Computed values

At the r2SCAN meta-GGA level, cubic Tc₂MoGe (Fm3̄m, No. 225) shows a net moment of 0.00 μB/atom.

At the HSE06 hybrid DFT level, hexagonal Ga₄BaO₇ (P6₃/m, No. 176) shows a theoretical band gap of 4.90 eV.

According to HSE06 hybrid DFT, CaAl2P2 (P63/mmc) has a theoretical least direct gap of 2.47 eV.

According to r2SCAN, from the Fermi surface, cubic Co₂MnV (Fm3̄m, No. 225) has a mean plasma frequency of 3.84 eV.

At the r2SCAN meta-GGA level, KMoO3 (Cmmm) shows a volume of 13.2 Å³/atom.

According to r2SCAN+rVV10, monoclinic Be₂ZnMgSe₄ (Pc, No. 7) has a net moment of 0.00 μB/atom.

According to r2SCAN meta-GGA, tetragonal BeLiSb (P4/nmm, No. 129) has a bulk modulus of 43 GPa.

At the r2SCAN+U+rVV10 level, trigonal Co₅Te₃O₁₂ (P3, No. 143) shows a shear modulus of 33 GPa and a Young's modulus of 84 GPa.

At the HSE06 hybrid DFT level, Zn2PtO4 (Cmm2) shows a net moment of 0.00 μB/atom.

At the r2SCAN meta-GGA level, a tetragonal europium titanate(100) slab (I4/mcm, No. 140) (remark: on (100), N next to Ti, H to O) shows an energy of NH3's fragments side by side in r2SCAN of -0.61 eV.

According to r2SCAN meta-GGA, monoclinic PbSrSiO₅ (C2/c, No. 15) has a density of 6.09 g/cm³, an energy above competing phases of 21 meV/atom and a cohesive energy of 5.32 eV/atom.

At the DFT (PBEsol) level, CrB-type YSi (Cmcm) shows a net moment of 0.00 μB/atom.

According to r2SCAN meta-GGA, monoclinic Ti₅N₆ (C2/m, No. 12) has a mean surface energy of the equilibrium shape of 1.26 J/m², a share of the equilibrium shape on its main form of face of 54 %, a flatness of the equilibrium shape of 1.09, an elongation of the equilibrium shape of 1, a sphericity of the equilibrium shape of 0.83 and a formation energy of a 5 nm particle of -1.646 eV per atom.

According to the study of a defect in HSE06 (with r2SCAN's lattice and size correction), an oxygen monovacancy in monoclinic HgBi₂O₄ (P2₁/c, No. 14) has a defect's donor level by HSE06, below the conduction-band bottom of 1.24 eV and a distance of the anion vacancy's deepest level from a band edge, by HSE06 of 1.24 eV.

According to r2SCAN+rVV10, rhombohedral In₃₁AgP₃₁I (R3m, No. 160) has an energy of formation of -0.33 eV/atom.

According to r2SCAN+rVV10, rhombohedral Zr₆SiBr₁₂ (R3̄, No. 148) has a volume of 27.2 Å³/atom.

According to HSE06 hybrid DFT, tetragonal Al₂Be₃Si₃As₈ (P4̄, No. 81) has an energy of formation of -0.33 eV/atom.

At the r2SCAN+rVV10 level, orthorhombic lanthanum borate (Pnma, No. 62) shows a density of 5.37 g/cm³, an energy above competing phases of -81 meV/atom and a cohesive energy of 7.18 eV/atom. Experiment gives LaBO3 (high-temperature monoclinic, P21/m) a density of 5.12 g/cm³ (X-ray density).

At the HSE06 hybrid DFT level, hexagonal Y₃NaSiS₇ (P6₃, No. 173) shows a theoretical band gap of 3.16 eV.

According to HSE06+MBD-FI (on r2SCAN+D3's structures), rhombohedral Ga₂TeSe (R3m, No. 160) (scheme: MBD-FI, parts: layers) has an exfoliation energy in HSE06+MBD-FI of 13.3 meV/Å².

At the rev-vdW-DF2 level, orthorhombic Cs₂GeAs₂ (Ibam, No. 72) shows a net moment of 0.00 μB/atom.

At the r2SCAN meta-GGA level, rhombohedral AlGaSr₂ (R3m, No. 160) shows a mean energy of a set of vacancies of 1.76 eV.

According to r2SCAN meta-GGA, a tetragonal Ni₂HfSi₂(104) slab (I4/mmm, No. 139) (treated as non-magnetic) has a surface energy of 1.97 J/m2.

At the r2SCAN meta-GGA level, rhombohedral thallium indium diselenide (R3̄m, No. 166) shows a net moment of 0.00 μB/atom.

According to r2SCAN+rVV10, tetragonal sodium thioantimonate has a volume of 22.7 Å³/atom. When it is measured, the volume is 23.39 Å³/atom (diffraction).

According to HSE06 hybrid DFT, AgRh3V2O10 (R-3m) has a theoretical band gap of 1.90 eV.

According to r2SCAN meta-GGA, orthorhombic TaThN₃ (Pnma, No. 62) has a theoretical least direct gap of 0.96 eV.

According to an estimate of Ce³⁺'s light (PBEsol ΔSCF and a learned potential's force constants, scaled to measurement), rhombohedral Sc₃Lu₃Gd₁₀O₂₄ (R3̄, No. 148) (site: Gd1) has an estimated energy of Ce³⁺'s 5d-4f emission of 1.65 eV.

According to r2SCAN+U+rVV10, rhombohedral Mo₂Nb₂Ni₆O₁₇ (R32, No. 155) (remark: the magnetic order is undecided) has a largest atomic moment of 1.70 μB, a magnetisation of 0.15 T and a lead of parallel spins over the best other order of -7.6 meV per magnetic atom.

According to PBE0, orthorhombic Ta₂IrAlO₈ (Cmm2, No. 35) has a theoretical band gap of 3.44 eV.

According to r2SCAN meta-GGA, trigonal Ti₂Sc₃RbN₆ (P3̄m1, No. 164) has a volume of 11.9 Å³/atom.

At the r2SCAN+U level, tetragonal Cu₂RaO₄ (P4/mnc, No. 128) shows a density of 5.92 g/cm³ and an energy above competing phases of 17 meV/atom.